Calculated properties

With WC, we obtain for Ni3Au3Sn2 (Pm) an average DOS within approximately ±0.2 eV of the Fermi level of 0.480 states/eV per atom. Calculations on SnSiGe2 (#166) (ε_biax = +1.5% in the (0001) plane) with AM05 yield an average DOS within approximately ±0.2 eV of the Fermi level of 0.168 states/eV per atom. Calculations on B1 InN (ε_biax = +2.4% in the (001) plane) with PW91 (remark: doubtful) yield an average DOS within approximately ±0.2 eV of the Fermi level of 0.026 states/eV per atom. Calculations on PdCu5Sn2 (Pm) with AM05 yield an average DOS within approximately ±0.2 eV of the Fermi level of 0.308 states/eV per atom. With PBE, we obtain for CoAl2 (#65) an average DOS within approximately ±0.2 eV of the Fermi level of 0.408 states/eV per atom. With PBEsol, we obtain for HfTiSi2 (#11) (under biaxial strain of +2.4% in the (001) plane, other dimensions fixed) an average DOS within approximately ±0.2 eV of the Fermi level of 0.289 states/eV per atom, a total energy per atom referenced to zero strain of 19.72 meV/atom and a ⟨σ∥⟩ (tension positive) of 8.132 GPa. With r2SCAN+rVV10, we obtain for PdReS4 (#10) an average DOS within approximately ±0.2 eV of the Fermi level of 0.559 states/eV per atom. Calculations on Mn3Fe3Sn2 (#187) with PBEsol yield an average DOS within approximately ±0.2 eV of the Fermi level of 0.788 states/eV per atom, a spin polarization near EF of 27.79 % and a largest atomic spin magnetic moment of 1.869 Bohr magnetons. With r2SCAN, we obtain for MgCuO2 (#8) an average DOS within approximately ±0.2 eV of the Fermi level of 0.436 states/eV per atom, a spin polarization near EF of -99.56 % and a largest atomic spin magnetic moment of 0.643 Bohr magnetons. With r2SCAN+rVV10, we obtain for Cr3SnP (#113) (remark: doubtful) an average DOS within approximately ±0.2 eV of the Fermi level of 0.453 states/eV per atom, a spin polarization near EF of 45.76 % and a largest atomic spin magnetic moment of 3.095 Bohr magnetons. Calculations on L10 NiPd with PBE yield an average DOS within approximately ±0.2 eV of the Fermi level of 1.694 states/eV per atom, a ⟨vF⟩ of 2.702 10⁵ m/s, a spin polarization near EF of -77.87 % and a largest atomic spin magnetic moment of 0.776 Bohr magnetons. Calculations on EuMg2Bi2 (#164) with PBEsol (remark: doubtful) yield an average DOS within approximately ±0.2 eV of the Fermi level of 0.348 states/eV per atom and a spin polarization near EF of 88.77 %. Calculations on LuHgSn (#216) (fixed LuAuSn cell) with rSCAN yield an average DOS within approximately ±0.2 eV of the Fermi level of 0.540 states/eV per atom and a ⟨vF⟩ of 6.645 10⁵ m/s. Calculations on Sr2TiNbO6 (#123) (+1.5% axial strain in the [100] direction) with PBEsol yield an average DOS within approximately ±0.2 eV of the Fermi level of 0.196 states/eV per atom, a total energy per atom referenced to zero strain of 2.613 meV/atom and a uniaxial stress σ (positive in tension) of 4.628 GPa. Calculations on fluorite-type PtAl2 with r2SCAN+SOC yield an average DOS within approximately ±0.2 eV of the Fermi level of 0.377 states/eV per atom and a ⟨vF⟩ of 9.820 10⁵ m/s. As measured, Sn (Fd-3m) has a C11 of 69 GPa (inelastic neutron scattering), a C12 of 29.3 GPa (gray tin, 300 K) and a C44 of 36.2 GPa (semiconducting form). As measured, Sn (I41/amd) has a shear modulus of 17.2 GPa and a Young's modulus of 49.9 GPa (cast). Calculations on α-Sn with WC yield an average DOS within approximately ±0.2 eV of the Fermi level of 0.061 states/eV per atom, a Hill shear modulus of 22.01 GPa, a Young's modulus (Voigt–Reuss–Hill average) of 56.35 GPa, a C11 of 63.44 GPa, a C12 of 32.25 GPa and a C44 of 27.73 GPa. With PBE, we obtain for Mn3RuSn4 (#146) (at 4 gigapascals) an average DOS within approximately ±0.2 eV of the Fermi level of 0.507 states/eV per atom and a largest atomic spin magnetic moment of 2.623 Bohr magnetons. Calculations on AuAlCl4 (#166) with rVV10 yield an average DOS within approximately ±0.2 eV of the Fermi level of 1.109 states/eV per atom. Calculations on hexagonal close-packed Tm (ε_biax = -3% in the (0001) plane) with LDA (remark: doubtful: the result may have an error that comes from the set-up or the analysis) yield an average DOS within approximately ±0.2 eV of the Fermi level of 10.01 states/eV per atom, a ⟨vF⟩ of 0.388 10⁵ m/s and a spin polarization near EF of -92.31 %. With PBE, we obtain for Ni4AgAuSn2 (P4/mmm) (-0.75% biaxial strain in the (001) plane) an average DOS within approximately ±0.2 eV of the Fermi level of 0.556 states/eV per atom, a total energy per atom referenced to zero strain of 0.226 meV/atom and a ⟨σ∥⟩ (tension positive) of -0.311 GPa. With PBE, we obtain for Sc2GaAl (#65) (fixed Ti2GaAl cell) an average DOS within approximately ±0.2 eV of the Fermi level of 0.755 states/eV per atom and a ⟨vF⟩ of 3.317 10⁵ m/s. With PW91, we obtain for La3Sn (#221) an average DOS within approximately ±0.2 eV of the Fermi level of 1.445 states/eV per atom and a ⟨vF⟩ of 3.092 10⁵ m/s. With r2SCAN, we obtain for TiNiSi (P-62m) an average DOS within approximately ±0.2 eV of the Fermi level of 0.565 states/eV per atom. With LDA, we obtain for TiTa (#123) an average DOS within approximately ±0.2 eV of the Fermi level of 1.605 states/eV per atom. When Mo (Im-3m) is measured, the shear modulus is 116 GPa (bcc), the Young's modulus is 317 GPa (bcc, 293 K), the C11 is 441 GPa (cubic, single crystal, 298 K, adiabatic) and the C12 is 172 GPa (cubic, single crystal, 298 K, adiabatic). Calculations on Mo (#229) with LDA yield an average DOS within approximately ±0.2 eV of the Fermi level of 0.591 states/eV per atom, a ⟨vF⟩ of 8.263 10⁵ m/s, a Hill shear modulus of 131.7 GPa, a Young's modulus (Voigt–Reuss–Hill average) of 345.0 GPa, a C11 of 530.9 GPa and a C12 of 187.4 GPa. With PBEsol, we obtain for ScBSe3 (#119) (ε_biax = +3% in the (001) plane) (remark: doubtful) an average DOS within approximately ±0.2 eV of the Fermi level of 0.200 states/eV per atom. Calculations on Pd4Ni2Si3 (#38) with PBEsol yield an average DOS within approximately ±0.2 eV of the Fermi level of 0.228 states/eV per atom. With LDA, we obtain for Ru2NiSi6 (#164) an average DOS within approximately ±0.2 eV of the Fermi level of 0.404 states/eV per atom. With PW91, we obtain for TaAlN2 (#164) an average DOS within approximately ±0.2 eV of the Fermi level of 0.223 states/eV per atom and a ⟨vF⟩ of 5.151 10⁵ m/s. Calculations on TiIrCo2Si4 (#6) (at 16 gigapascals) with PBE yield an average DOS within approximately ±0.2 eV of the Fermi level of 0.653 states/eV per atom. With PBE, we obtain for AgAl3 (#65) (fixed CuAl3 cell) an average DOS within approximately ±0.2 eV of the Fermi level of 0.344 states/eV per atom, an orientationally averaged unscreened plasma frequency of 9.511 eV and a product of resistivity and electron mean free path, averaged over directions of 6.925 10⁻¹⁶ Ω m². With LDA, we obtain for a nanosheet of PdTaNbS6 an average DOS within approximately ±0.2 eV of the Fermi level of 0.157 states/eV per atom.